Simulation summary

compound & symmetry & case & functional & remark & result & expt. \\
\hline
IrO$_{2}$ & P4$_{2}$/mnm & (100) slab, 9.0 Å thick film & PBE & - & density of states within about 0.2 eV of the Fermi level 0.705 states/eV per atom & - \\
GaSBr & Pmmn & ultrathin sheet, 2-layer stack & MS2 & - & calculated smallest direct gap 1.865 eV & - \\
Ti6CN5 & C2/m & (100) surface, 13.6 Å film & PBEsol & - & density of states within about 0.2 eV of the Fermi level 0.394 states/eV per atom & - \\
face-centered cubic Rh & - & (111) slab, 10.9 Å thick film & PW91 & - & density of states within about 0.2 eV of the Fermi level 1.666 states/eV per atom & - \\
Nb3Ir & Pm-3n & - & r2SCAN & - & volume 17.1 Å³ per atom & volume = 16.89 Å³/atom (diffraction) \\
SnPt$_{2}$SSe$_{5}$ & Cm & - & PBE+D3(BJ) & - & volume 21.3 Å³ per atom & - \\
rock-salt HfC & Fm-3m & Zr substituting for Hf, 1 in 16 & MACE-MPA-0 (machine-learned potential) & - & substitution energy 0.35 eV & - \\
TaTe$_{4}$ & P4/mcc & (110) slab, 18.8 Å thick film & PBE & - & mean distance to the nearest neighbour 2.866 Å; distance between the film's outermost nuclei 18.06 Å; shortest distance between two atoms 2.779 Å & - \\
β-SrSi2 & I41/amd & - & r2SCAN+rVV10 & - & density of states within about 0.4 eV of the Fermi level 0.285 states/eV per atom & - \\
CsRbSe & P4/nmm & (100) slab, 11.5 Å thick film & PBEsol & - & electron affinity 1.61 eV & - \\
W$_{2}$MoReSe$_{8}$ & Pmm2 & substitutional Cl on the Se site (site 1 of 4), 1-in-16 replacement & r2SCAN+D3(BJ) & - & substitution energy 0.94 eV & - \\
Ba2MgReO6 & Fm-3m & neutral O vacancy, 30-atom cell & WC & - & net spin moment of the cell 4.535 μB; largest spin moment on one atom 1.541 μB & - \\
ScInSe3 & P3m1 & sheet, 1 layer & LDA & doubtful & electron affinity 4.10 eV & - \\
VMnP & P4/nmm & - & MACE-MPA-0 (machine-learned potential) & - & elastic constant C44 91.85 GPa & - \\
CdTe & - & (110) slab, roughly 9 Å in thickness, outermost Te sites occupied by S & PBE & - & ionization potential 5.52 eV & - \\
Ta$_{2}$GaAl & Pmmm & (110) slab, 4.6 Å thick film & PBEsol & - & surface energy 1.86 J/m² & - \\
PdTe$_{2}$ & P$\bar{3}$m1 & (11$\bar{2}$0) slab, 6.1 Å thick film & PBE & - & density of states within about 0.2 eV of the Fermi level 0.400 states/eV per atom & - \\
SrFe$_{2}$As$_{2}$ & - & (101) slab, roughly 8 Å in thickness, outermost As sites occupied by Bi & LDA & - & work function 4.40 eV & - \\
WPdGe & P$\bar{6}$2m & - & PET-OMat-S (machine-learned potential) & - & formation energy 0.14 eV per atom & - \\
Pb$_{2}$SnCd$_{2}$S$_{5}$ & R3m & (11$\bar{2}$0) slab, 4.0 Å thick film & MACE-MPA-0 (machine-learned potential) & - & surface energy 0.11 J/m² & - \\
B27-TiB & - & (001) slab, 6.8 Å thick film & revPBE & doubtful: it includes the strain energy of another functional's geometry & surface energy 3.14 J/m² & - \\
Na2CdPb & F-43m & neutral Pb-on-Cd antisite, 32-atom cell, from the pure elements & r2SCAN & doubtful: it includes the strain energy of another functional's geometry & formation energy 0.45 eV & - \\
Ga2InP2As & Imm2 & (010) surface, 12.0 Å film & PBEsol & - & surface energy 0.84 J/m² & - \\
AlGa$_{3}$N$_{4}$ & Cm & - & PBE & doubtful: it includes the strain energy of another functional's geometry & formation energy -0.68 eV per atom & - \\